Simulation summary

fluorite-type PtIn$_2$ ([110] axis strained uniaxially by +2.25%) was studied in HSE03+SOC, where its lowest zone-center optical phonon frequency (negative if imaginary) equals 129.1 cm^-1.

V4Ga2CN (P-3m1) was studied in PBEsol+DMFT, where its largest long-lived d-shell local moment in the paramagnetic state equals 0.235 Bohr magnetons, its largest instantaneous d-electron local moment equals 1.845 Bohr magnetons and its quasiparticle mass renormalisation equals 1.288.

Within HSE06, the lead cadmium tin sulfide PbCdSnS$_3$ (No. 156) (under biaxial strain of +0.75% in the (0001) plane) is found to have a unit cell dimension a of 4.102 Å, a c of 9.852 Å, a density of 6.182 g/cm³, a mean nearest-neighbor separation of 2.846 Å, a shortest bond length from S to its first coordination sphere of 2.760 Å and a d$_{max}$ from S to its first coordination shell of 2.989 Å.

the potassium nickel chloride K$_2$NiCl$_4$ (No. 123) was studied in r²SCAN, where its density equals 2.331 g/cm³, its mean nearest-neighbor separation equals 2.484 Å, its unit cell dimension a equals 6.951 Å, its c equals 4.108 Å and its mean bond length between the Ni site and its 4 nearest neighbours equals 2.192 Å.

Within HSE06, the Rh-In-Sn compound Rh$_2$In$_2$Sn (No. 164) (under biaxial strain of +3% in the (0001) plane) is found to have a lowest zone-center optical phonon frequency (negative if imaginary) of 93.56 cm^-1.

ordered In$_{0.75}$Ga$_{0.25}$As (No. 115) (+1.5% (110) biaxial strain, out-of-plane dimension fixed) was studied in HSE06, where its calculated minimum direct band gap equals 0.319 eV. In experiments on unstrained In0.75Ga0.25As (alloy, F-43m), the band gap is 0.57 eV (13 K, photoluminescence).

the strontium lanthanum oxide SrLa$_2$O$_4$ (No. 63) was studied in PET-OMAD-S+D3(BJ) (machine-learned potential), where its V/N equals 16.5 Å³/atom.

Within MACE-MPA-0 (machine-learned potential), ordered YSe$_{0.5}$S$_{0.5}$ (No. 160) is found to have a V/N of 23.1 Å³/atom.

Sc$_4$S$_4$TeSe (No. 12) was studied in r²SCAN, where its lowest zone-center optical phonon frequency (negative if imaginary) equals 30.04 cm^-1.

the Sr-Pd-Au compound SrPdAu$_4$ (No. 187) was studied in HSE06, where its lowest zone-center optical phonon frequency (negative if imaginary) equals 51.07 cm^-1.

Within SG4, B1 YN (shear strain of +2.4% between the [001] and [110] directions) is found to have a lowest zone-center optical phonon frequency (negative if imaginary) of 185.2 cm^-1.

Within r²SCAN, the Mn-Zn-Ga-Sn compound Mn$_6$ZnGaSn$_4$ (No. 191) (remark: doubtful) is found to have a lowest zone-center optical phonon frequency (negative if imaginary) of 65.14 cm^-1.

RbLiS (P4/nmm) was studied in r²SCAN, where its V/N equals 23.5 Å³/atom. Experimentally, it has a volume of 23.67 Å³/atom (diffraction).

CuAl2-type Ta2Ni (I4/mcm) was studied in PBEsol, where its average DOS within approximately ±0.4 eV of the Fermi level equals 0.910 states/eV per atom and its maximum zone-centre phonon frequency ω$_{max}$ of the modelled cell equals 345.8 cm^-1.

the lithium radium antimonide Li$_4$RaSb$_2$ (No. 166) was studied in DD-r²SCANH, where its calculated minimum direct band gap equals 1.869 eV.

Within PET-OMat-S (machine-learned potential), the Nb-Ni compound Nb$_5$Ni (No. 123) is found to have a VRH shear modulus G of 22.68 GPa, a Hill Young's modulus E$_H$ of 65.24 GPa, a C11 of 219.4 GPa, a C12 of 169.5 GPa, a C13 of 141.3 GPa and a C33 of 236.8 GPa.